formula & space group & system & theory & remark & result & experiment \\
\hline
ordered Zr$_{0.5}$Ti$_{0.5}$Si$_{2}$(0 1 0) slab & Amm2 & 3.6 Å film & GGA-PBE & - & density of electronic states g(E) within roughly 0.2 eV on either side of the Fermi level 0.990 states/eV per atom & - \\
MoSeTe & Cm & - & DFT-LDA & - & computed minimum vertical band gap 0.932 eV & - \\
yttrium scandium nitride YSc$_{2}$N$_{3}$ & C2/m & - & GGA-PBE & - & lattice parameter along the a axis 17.08 Å; lattice parameter b 3.288 Å; unit cell dimension c 5.697 Å & - \\
ordered Hf$_{0.5}$Ti$_{0.5}$O$_{2}$ & P2$_{1}$2$_{1}$2 & - & r2SCAN meta-GGA & - & volume 11.2 Å3/atom & - \\
Sn$_{2}$PbGeSi$_{4}$O$_{16}$ & Cm & - & rSCAN & doubtful: it includes the strain energy of another functional's geometry & SnGeSi$_{2}$O$_{8}$–SnPbSi$_{2}$O$_{8}$ mixing energy (Pm endmembers as reference) 8.957 meV atom⁻¹ & - \\
CoPtSi4 & R-3m & neutral Co-on-Pt antisite, 24-atom cell & GGA-PBEsol & - & density of electronic states g(E) within roughly 0.4 eV on either side of the Fermi level 0.250 states/eV per atom & - \\
potassium platinum hydride K$_{2}$PtH$_{4}$ & I4/mmm & (1 0 0) slab, 14.2 Å film & BLYP & doubtful: it includes the strain energy of another functional's geometry & specific surface energy 0.19 J/m2 & - \\
Ru-Ga-Al compound Ru$_{6}$Ga$_{5}$Al & Pmmm & copper atom occupying a ruthenium lattice site (Cu$_{Ru}$) (next to 8 Ga), 16.7% Cu & GGA-PBE & - & lattice parameter along the a axis 3.065 Å; lattice parameter b 6.051 Å; unit cell dimension c 8.961 Å; average bond length at the dopant site (8 nearest neighbors) 2.699 Å; relative variation of the volume per atom 0.279 % & - \\
ordered CuIn$_{0.5}$Al$_{0.5}$Se$_{2}$(11$\bar{2}$0) slab & P$\bar{3}$m1 & 5.9 Å film & MACE-MPA-0 (machine-learned potential) & - & specific surface energy 0.19 J/m2 & - \\
BiSbSe$_{2}$Te & P2/m & - & PBEsol+D3(BJ) & - & computed minimum vertical band gap 0.315 eV & BiSbSe2Te (alloy, R-3m): band gap = 0.16 eV (300 K, onset of infrared transmittance) \\
zirconium titanium nitride ZrTi$_{2}$N$_{3}$ & I4/mmm & (1 1 0) slab, 6.5 Å film & GGA-PBE & doubtful: it includes the strain energy of another functional's geometry & specific surface energy 1.17 J/m2 & - \\
ordered In$_{0.5}$Al$_{0.5}$N & I$\bar{4}$2d & - & PET-OMAD-S (machine-learned potential) & - & volume 12.7 Å3/atom & - \\
indium gallium aluminum arsenide InGaAlAs$_{3}$ & Imm2 & (1 0 0) slab, 6.2 Å film & HSE06 hybrid DFT & - & valence band maximum below the vacuum level 5.41 eV & - \\
Cu$_{2}$GeTe$_{3}$ & Imm2 & - & GGA-PBEsol & - & volume 26.2 Å3/atom & - \\
magnesium zinc oxide Mg$_{5}$ZnO$_{6}$ & C2/m & - & GGA-PBE & - & formation energy -2.45 eV atom⁻¹ & - \\
ordered Hf$_{0.5}$Ti$_{0.5}$Si(0 1 0) slab & Pmc2$_{1}$ & 10.2 Å film & GGA-PBEsol & - & specific surface energy 2.60 J/m2 & - \\